First-principles data

formula & space group & system & experimental value & functional & remark & result \\
\hline
Nb8Ni3Au & C2/m, #12 & - & - & GGA-PBEsol & - & density of states N(E) averaged over approximately E_F ± 0.4 eV 0.780 states/eV per atom; G_Hill 72.20 GPa; modulus of elasticity (Hill average) 193.0 GPa; isotropic Poisson ratio (VRH) 0.337; speed of sound (longitudinal, polycrystalline) 5.444 km s⁻¹; transverse sound velocity v_t of the polycrystalline aggregate 2.701 km s⁻¹ \\
USSe & Pnma, #62 & +1.5% uniaxial deformation along [100], cell otherwise fixed & - & PBEsol+SOC & - & density of states N(E) averaged over approximately E_F ± 0.4 eV 1.679 states/eV per atom; highest spin moment of any atom 1.582 μ_B; maximum on-site orbital magnetic moment (absolute value) 2.423 μ_B \\
URh2Ge2 & I4/mmm & +1.6% uniaxial strain along [100] & - & DFT-LDA & - & density of states N(E) averaged over approximately E_F ± 0.4 eV 1.658 states/eV per atom; highest spin moment of any atom 1.790 μ_B; strain energy E_s 1.992 meV per atom; axial stress under uniaxial loading (tensile positive) 2.174 GPa \\
Ni2Pd2Au3In2 & P1 & P1 order & - & SG4 & - & density of states N(E) averaged over approximately E_F ± 0.4 eV 0.548 states/eV per atom \\
YGe3 & I4/mmm & on the lattice of YSi3 & - & optB88-vdW & doubtful & density of states N(E) averaged over approximately E_F ± 0.4 eV 0.400 states/eV per atom \\
CdSn2S3 & Cmcm, #63 & - & - & HSE06 hybrid DFT & - & density of states N(E) averaged over approximately E_F ± 0.4 eV 0.039 states/eV per atom \\
tetragonal W5Si3 & - & - & - & BLYP & - & density of states N(E) averaged over approximately E_F ± 0.4 eV 0.574 states/eV per atom \\
Ge3Si2C & P3m1, #156 & P = 6 GPa & - & WC & - & density of states N(E) averaged over approximately E_F ± 0.4 eV 0.136 states/eV per atom \\
Sc9Al3SO2 & P-3m1, #164 & lattice parameters set to Y9Al3SO2 values & - & r2SCAN meta-GGA & - & density of states N(E) averaged over approximately E_F ± 0.4 eV 0.973 states/eV per atom \\
Pd2Cu5 & C2/c & - & - & GGA-PBEsol & - & density of states N(E) averaged over approximately E_F ± 0.4 eV 0.338 states/eV per atom \\
NbSnS4 & Pmmn & - & - & DFT-LDA & - & density of states N(E) averaged over approximately E_F ± 0.4 eV 0.523 states/eV per atom \\
IrCu11 & C2/m & - & - & optPBE-vdW & - & density of states N(E) averaged over approximately E_F ± 0.4 eV 0.395 states/eV per atom \\
ZrNbSe3Te & Pm, #6 & under biaxial strain of -1.5% in the (001) plane & - & rVV10 & - & density of states N(E) averaged over approximately E_F ± 0.4 eV 0.528 states/eV per atom; strain energy E_s 4.361 meV per atom; average in-plane normal stress (+ tensile, − compressive) -1.911 GPa \\
Re2Sn2S7Se & P3m1 & - & - & r²SCAN+rVV10 & - & density of states N(E) averaged over approximately E_F ± 0.4 eV 0.279 states/eV per atom; spin polarization near the Fermi level -3.86 %; G_Hill 24.00 GPa; modulus of elasticity (Hill average) 57.81 GPa; elastic constant C11 120.6 GPa; elastic constant C12 20.85 GPa \\
TaNb2MoW12 & Fmmm, #69 & P = 8 GPa & - & BEEF-vdW & - & density of states N(E) averaged over approximately E_F ± 0.4 eV 0.427 states/eV per atom \\
MoSeTe & Pm, #6 & - & - & optB88-vdW & - & density of states N(E) averaged over approximately E_F ± 0.4 eV 0.333 states/eV per atom \\
MoWRu2Ni4Si10 & C2, #5 & - & - & AM05 & - & density of states N(E) averaged over approximately E_F ± 0.4 eV 0.388 states/eV per atom \\
FeIr3 & Pm-3m & +2.25% uniaxial strain along [110] & - & GGA-PBEsol & - & density of states N(E) averaged over approximately E_F ± 0.4 eV 1.111 states/eV per atom; highest spin moment of any atom 2.327 μ_B; strain energy E_s 9.663 meV per atom; axial stress under uniaxial loading (tensile positive) 9.977 GPa \\
Mg6Co4ZnCdSi4 & Cm & - & - & DFT-LDA & - & density of states N(E) averaged over approximately E_F ± 0.4 eV 0.347 states/eV per atom \\
BaAg2IrF8 & P2/m, #10 & under biaxial strain of +1.5% in the (100) plane & - & GGA-PBEsol & - & density of states N(E) averaged over approximately E_F ± 0.4 eV 0.453 states/eV per atom; spin polarization near the Fermi level -44.06 %; highest spin moment of any atom 0.430 μ_B; strain energy E_s 1.675 meV per atom; average in-plane normal stress (+ tensile, − compressive) 1.225 GPa \\
Cr2CN & P-6m2, #187 & - & - & GGA-PBEsol & - & density of states N(E) averaged over approximately E_F ± 0.4 eV 0.493 states/eV per atom \\
VSn2PtTe8 & P-3m1, #164 & - & - & r²SCAN+rVV10 & - & density of states N(E) averaged over approximately E_F ± 0.4 eV 0.516 states/eV per atom; spin polarization near the Fermi level 35.05 %; highest spin moment of any atom 2.013 μ_B \\
Fe4Pt6CoNi & P4/mmm, #123 & P = 2 GPa & - & GGA-PBEsol & - & density of states N(E) averaged over approximately E_F ± 0.4 eV 1.025 states/eV per atom; spin polarization near the Fermi level -30.57 %; highest spin moment of any atom 2.869 μ_B \\
CrN & I4/mmm, #139 & under biaxial strain of -1% in the (110) plane & unstrained CrN (phase not stated): ordered moment 2.4 μB (for Cr, 77 K) & GGA-PBEsol & - & density of states N(E) averaged over approximately E_F ± 0.4 eV 0.794 states/eV per atom; highest spin moment of any atom 2.018 μ_B; strain energy E_s 4.227 meV per atom; average in-plane normal stress (+ tensile, − compressive) -7.168 GPa \\
LaFeO3 & R-3c, #167 & parallel spin configuration & LaFeO3 (orthorhombic perovskite, Pnma): ordered moment 4.6 μB (for Fe) & SOGGA & - & density of states N(E) averaged over approximately E_F ± 0.4 eV 0.537 states/eV per atom; spin polarization near the Fermi level -62.66 %; highest spin moment of any atom 2.591 μ_B \\
RuIr2Co & Pmmm & spins parallel & - & DFT-LDA & - & density of states N(E) averaged over approximately E_F ± 0.4 eV 1.130 states/eV per atom; spin polarization near the Fermi level -11.37 %; highest spin moment of any atom 1.014 μ_B \\
Ba5V5O14 & P-3m1, #164 & under biaxial strain of +0.5% in the (0001) plane & - & r2SCAN meta-GGA & - & density of states N(E) averaged over approximately E_F ± 0.4 eV 0.267 states/eV per atom; spin polarization near the Fermi level 96.63 %; highest spin moment of any atom 2.021 μ_B \\
Ti2Mo8AlNi & P-1, #2 & P = 3 GPa & - & GGA-PBEsol & - & density of states N(E) averaged over approximately E_F ± 0.4 eV 0.958 states/eV per atom \\
WV2O6 & P42/mnm & +1.5% uniaxial strain along [100], other dimensions held & unstrained WV2O6 (P42/mnm): ordered moment 0.9 μB (for V, neutron powder diffraction) & r2SCAN meta-GGA & - & density of states N(E) averaged over approximately E_F ± 0.4 eV 0.359 states/eV per atom; spin polarization near the Fermi level 99.35 %; highest spin moment of any atom 1.583 μ_B; strain energy E_s 2.259 meV per atom; axial stress under uniaxial loading (tensile positive) 4.510 GPa \\
MnCu2Zn & P4/mmm, #123 & - & - & r2SCAN meta-GGA & - & density of states N(E) averaged over approximately E_F ± 0.4 eV 0.420 states/eV per atom; highest spin moment of any atom 3.732 μ_B \\
Sc2W2BC2 & P1, #1 & under biaxial strain of +1.6% in the (001) plane & - & GGA-PBEsol & - & density of states N(E) averaged over approximately E_F ± 0.4 eV 0.439 states/eV per atom; strain energy E_s 8.177 meV per atom; average in-plane normal stress (+ tensile, − compressive) 6.079 GPa \\
Lu2Ni8ZnAu & P-4m2 & on the lattice of Sc2Ni8ZnAu & - & N12 & - & density of states N(E) averaged over approximately E_F ± 0.4 eV 0.839 states/eV per atom \\